DFT results

compound	space group	case	method	remark	result	measured
Ge1 O8 Zr3	I-42m, #121	neutral interstitial lithium atom (Li_i), supercell size: 24 atoms	DFT-PBEsol	doubtful: the moment doesn't fit the electron count, so bands are partly filled on this k-mesh	calculated largest gap near E_F 3.849 eV; calculated energy separation between the highest filled and lowest empty states 0.000 eV	-
Hg2Sb2O7 pyrochlore	-	-	r2SCAN+D3(BJ)-ATM	-	calculated largest gap near E_F 0.561 eV; calculated energy separation between the highest filled and lowest empty states 0.561 eV	-
O14 S2 Te2 Yb2 Zn1	P-1, #2	-	DFT-PBEsol	-	calculated largest gap near E_F 3.930 eV	-
CdO	P63mc	neutral O vacancy (site 1 of 2), 32-atom cell	hybrid DFT (HSE06)	-	calculated largest gap near E_F 1.062 eV; calculated energy separation between the highest filled and lowest empty states 1.062 eV	undoped CdO (Fm-3m): optical gap 2.3 eV (direct)
zinc blende GaAs	F-43m, #216	-	HISS	-	calculated largest gap near E_F 1.730 eV; calculated energy separation between the highest filled and lowest empty states 1.730 eV	band gap 1.42 eV (300 K, bulk)
In3GaAl4As8	Pm	Ge substituting for As (site 6 of 8), 1 in 16	DFT (LDA)	-	calculated largest gap near E_F 0.449 eV; calculated energy separation between the highest filled and lowest empty states 0.000 eV	-
Ge6 S1 Se3 Te2	P1, #1	arsenic incorporated on the tellurium sublattice (As_Te) (site 2 of 2), 1 in every 8 substituted	hybrid DFT (HSE06)	doubtful: the cell isn't fully relaxed	calculated largest gap near E_F 0.533 eV; calculated energy separation between the highest filled and lowest empty states 0.000 eV	-
SrBi2O6	P-31m	Cu substituting for Bi, 1 in 6	DD-PBE0	-	calculated largest gap near E_F 2.914 eV; calculated energy separation between the highest filled and lowest empty states 2.914 eV	undoped SrBi2O6 (P-31m): optical gap 2.0 eV (diffuse reflectance)
In5 Sb3 Sn1 Te1	P1, #1	germanium incorporated on the indium sublattice (Ge_In) (site 5 of 5), 1 in every 15 substituted	hybrid DFT (HSE06)	-	calculated largest gap near E_F 0.215 eV; calculated energy separation between the highest filled and lowest empty states 0.000 eV	-
As1 Ga1 S3 Se1	P1, #1	-	hybrid DFT (HSE06)	-	calculated largest gap near E_F 2.498 eV; calculated energy separation between the highest filled and lowest empty states 2.498 eV	-
Br1 Cl1 P2 Sr4	P2/m, #10	neutral interstitial lithium atom (Li_i), supercell size: 32 atoms	DFT (LDA)	-	calculated largest gap near E_F 1.297 eV; calculated energy separation between the highest filled and lowest empty states 0.000 eV	-
Ba3 O9 Sn1 Ti2	Cmm2, #35	-	PBEsol+U	-	calculated largest gap near E_F 2.633 eV; calculated energy separation between the highest filled and lowest empty states 2.633 eV	-
Ga2 Ge1 O8 Sc2	C2/m, #12	neutral scandium self-interstitial (Sc_i), supercell size: 26 atoms	GW (G₀W₀@HSE06)	doubtful	calculated largest gap near E_F 1.840 eV	-
Al1 In1 N6 Sc4	P2/m, #10	gallium incorporated on the aluminum sublattice (Ga_Al), 1 in every 4 substituted	DFT-PBEsol	-	calculated largest gap near E_F 0.822 eV; calculated energy separation between the highest filled and lowest empty states 0.822 eV	-
In3GaPSb3	P1	neutral In interstitial, 32-atom cell	hybrid DFT (HSE06)	-	calculated largest gap near E_F 0.271 eV; calculated energy separation between the highest filled and lowest empty states 0.000 eV	-
ScInGaN3	Cc	-	HISS	-	calculated largest gap near E_F 3.972 eV; calculated energy separation between the highest filled and lowest empty states 3.972 eV	-
Se5 Te1 Zn6	Cm, #8	-	hybrid DFT (HSE06)	-	calculated largest gap near E_F 1.934 eV; calculated energy separation between the highest filled and lowest empty states 1.934 eV	-
K1 La1 O6 Ti2	C2/m, #12	sulfur incorporated on the oxygen sublattice (S_O) (4-fold site), 1 in every 18 substituted	DD-r2SCANH	-	calculated largest gap near E_F 5.763 eV; calculated energy separation between the highest filled and lowest empty states 5.763 eV	-
Pt1 S9 Se1 Sn4	P3m1, #156	-	HSE06+D3(BJ)	-	calculated largest gap near E_F 1.524 eV; calculated energy separation between the highest filled and lowest empty states 1.524 eV	-
BaYCuS3	Cmcm	-	DFT-PBEsol	-	calculated largest gap near E_F 1.011 eV; calculated energy separation between the highest filled and lowest empty states 1.011 eV	-
M-YTaO4	-	-	r2SCANh	-	calculated largest gap near E_F 5.543 eV; calculated energy separation between the highest filled and lowest empty states 5.543 eV	optical gap 5.0 eV (single crystal, absorption edge from Tauc plots of polarized transmittance)
MgAgAs-type TiPtGe	-	-	HSEsol	-	calculated largest gap near E_F 1.632 eV; calculated energy separation between the highest filled and lowest empty states 1.632 eV	-
YVO4	Cmcm	Pb substituting for Y, 1 in 6	DFT-PBEsol	-	calculated largest gap near E_F 2.073 eV; calculated energy separation between the highest filled and lowest empty states 0.177 eV	undoped YVO4 (I41/amd): band gap 3.8 eV
Bi6 I1 S11	Cm, #8	distant pair	r2SCANh	-	calculated largest gap near E_F 1.571 eV; calculated energy separation between the highest filled and lowest empty states 1.571 eV	-
zinc blende CdSe	F-43m, #216	titanium incorporated on the cadmium sublattice (Ti_Cd), 1 in every 16 substituted	HSE03	-	calculated largest gap near E_F 1.093 eV; calculated energy separation between the highest filled and lowest empty states 0.331 eV; total magnetization of the cell 2 μB; maximum atom-resolved spin moment 1.655 μB	undoped CdSe (zincblende, F-43m): band gap 1.67 eV
MgAg2TiSe4	I-4	-	hybrid DFT (HSE06)	-	calculated largest gap near E_F 2.045 eV; calculated energy separation between the highest filled and lowest empty states 2.045 eV	-
Al3 In2 P5	Cm, #8	neutral aluminum vacancy (V_Al) (site 2 of 3), supercell size: 30 atoms	PBE0	doubtful: the moment doesn't fit the electron count, so bands are partly filled on this k-mesh	calculated largest gap near E_F 1.308 eV; calculated energy separation between the highest filled and lowest empty states 0.000 eV; total magnetization of the cell 2 μB; maximum atom-resolved spin moment 0.271 μB	-
delafossite CuInO2	R-3m, #166	gallium incorporated on the indium sublattice (Ga_In), 1 in every 7 substituted	hybrid DFT (HSE06)	-	calculated largest gap near E_F 1.760 eV; calculated energy separation between the highest filled and lowest empty states 1.760 eV	-
rhombohedral beta-CuCNS	-	-	GW (G₀W₀@r2SCAN)	-	calculated largest gap near E_F 3.281 eV; calculated energy separation between the highest filled and lowest empty states 3.281 eV	band gap 3.6 eV (beta, hexagonal (rhombohedral), powder, UV-visible absorption)
Cd3 Mg1 Te4	I-42m, #121	indium incorporated on the cadmium sublattice (In_Cd) (site 1 of 2), 1 in every 12 substituted	hybrid DFT (HSE06)	-	calculated largest gap near E_F 1.148 eV; maximum atom-resolved spin moment 0.203 μB	-
Cd1 Ga2 Se2 Te2	C2, #5	neutral tellurium-on-selenium antisite (Te_Se), supercell size: 35 atoms	hybrid DFT (HSE06)	-	calculated largest gap near E_F 1.979 eV; calculated energy separation between the highest filled and lowest empty states 1.979 eV	-
Co1 Ni2 Rb2 S4	Fmmm, #69	neutral nickel-on-cobalt antisite (Ni_Co), supercell size: 36 atoms	r2SCAN+rVV10	-	calculated largest gap near E_F 0.584 eV; calculated energy separation between the highest filled and lowest empty states 0.584 eV	-